crystal, space group, system, functional, remark, result, experiment
Ga2AlP2Sb, Imm2, -, MACE-MPA-0 (machine-learned potential), -, formation energy -0.3 eV/atom, -
AlN, R3m, -, WC, doubtful: it includes the strain energy of another functional's geometry, energy relative to the wurtzite structure 13.93 meV/atom, -
InAlNSb, R3m, -, DFT-LDA, doubtful: it includes the strain energy of another functional's geometry, formation energy -0.1 eV/atom, -
Hf2SnN, R3m, -, OFR2, -, calculated band gap 0.0 eV, -
Sr3Ti2ZrO9, P-3m1, -, GGA-PBEsol, -, elastic Debye temperature 635.5 K, -
LiCuGa2Se3S, P1, -, HSE06 hybrid DFT, -, formation energy -0.9 eV/atom, -
TaPtGa, F-43m, -, r2SCAN meta-GGA, -, calculated smallest direct gap 1.271 eV, -
BaTiAs2, P6_3/mmc, +1.2% biaxial strain in the (0001) plane, HSE06 hybrid DFT, -, volume 25 Å³/atom, -
TiCl2, R3m, -, PBEsol+DMFT, -, calculated band gap 0.6 eV, -
Y4Se3S3, Pmc2_1, -, TM, -, calculated band gap 0.8 eV, -
Ge5Si3, Pm, -, Hartree-Fock, -, calculated band gap 6.0 eV, -
FeB-type HfSi, -, +1% biaxial strain in the (100) plane, LAK, -, density of states within about 0.2 eV of the Fermi level 0.198 states/eV per atom, -
SrMo2Si2C, P4/mmm, -, vdW-DF3-opt1, doubtful: it includes the strain energy of another functional's geometry, formation energy -0.3 eV/atom, -
tetragonal BaWO4, -, started as I41/a, GGA-PBEsol, -, elastic constant C33 83.16 GPa; elastic constant C44 26.74 GPa; Poisson's ratio (Hill average) 0.325; longitudinal speed of sound in a polycrystal 3.863 km/s; transverse speed of sound in a polycrystal 1.969 km/s; elastic Debye temperature 258.2 K, -
NaBaTa2O6, P4/mmm, -, HSE06 hybrid DFT, -, volume 13 Å³/atom, -
As2SSe2, R-3m, +1.5% biaxial strain in the (0001) plane, rVV10, -, volume 24 Å³/atom, -
BN, F-43m, -1% uniaxial strain along [111], GGA-PBEsol, -, volume 6 Å³/atom, unstrained BN (F-43m): volume 5.91 Å³/atom (diffraction)
CdBiS2Br, C2/m, -, r2SCAN meta-GGA, -, static dielectric constant 32, -
B4N2PAs, P3m1, +1.5% shear strain between [11-20] and [0001], r2SCAN meta-GGA, -, mean distance to the nearest neighbour 1.708 Å; shortest distance from As to its first shell of neighbours 1.912 Å; longest distance from As to its first shell of neighbours 2.062 Å, -
wurtzite ZnS, P6_3mc, +1.5% shear strain between [0001] and [11-20], GGA-PBEsol, -, energy relative to the unstrained cell 0.376 meV/atom; shear stress 0.425 GPa, -
Pt3Au, P4/mmm, -, r2SCAN meta-GGA, -, "resistivity times mean free path, ρλ (in the basal plane) 5.658 10⁻¹⁶ Ω m²; resistivity times mean free path, ρλ (along c) 6.726 10⁻¹⁶ Ω m²", -
Ag2Al2SSe3, C2, +1.2% uniaxial strain along [100], r2SCAN meta-GGA, -, longest distance from S to its first shell of neighbours 2.545 Å; mean transverse strain -0.453 %, -
LaPdSi, P6_3/mmc, -, HISS, -, calculated band gap 0.0 eV, -
C15 NbCo2, Fd-3m, "+3% biaxial strain in the (001) plane, other dimensions held", MACE-MPA-0 (machine-learned potential), -, "energy relative to the unstrained cell 32.78 meV/atom; mean in-plane stress, positive in tension 12.78 GPa", -